Calculated properties

Q: What does vdW-DF3-opt2 give for pyrochlore lanthanum zirconium oxide?
A: The C33 is 273 GPa, the C44 is 90.3 GPa and the C66 is 90.3 GPa.

In the lab, AlN (P63mc) shows an electronic permittivity of 4.6.
Task: estimate the revPBE+D3 result for aluminium nitride.
Answer: electronic dielectric constant 4.48

As measured, LaRhO3 (Pnma) has a band gap of 1.35 eV.
Q: What does G₀W₀@r²SCAN, plus r²SCAN's shift by spin-orbit coupling give for LaRhO3 (space group Pnma) (on the r2SCAN structure)?
A: The computed E_gap is 1.61 eV.

Task: estimate the BEEF-vdW result for cubic cesium hexabromostannate(IV).
Answer: heat of formation -1.32 eV per atom

In the lab, Yb2Ti2O7 (Fd-3m) shows a bulk modulus of 219 GPa (high-pressure X-ray diffraction).
Q: What does r²SCAN+D3 give for pyrochlore ytterbium dititanate?
A: The bulk modulus is 208 GPa.

Q: What does CAM-B3LYP give for tetragonal lanthanum oxytelluride (space group I4/mmm) (using the r²SCAN-relaxed structure)?
A: The computed E_gap is 5.52 eV.

Task: estimate the r²SCAN0 result for LuCo3B2 (space group P6/mmm).
Answer: heat of formation -0.30 eV per atom

Task: estimate the LAK result for monoclinic manganese tetraboride (space group P2_1/c).
Answer: modulus of elasticity in shear (isotropic) 265 GPa, polycrystalline Young's modulus E 598 GPa, aggregate Poisson's ratio 0.129, C11 539 GPa, C12 75.1 GPa and C13 94.8 GPa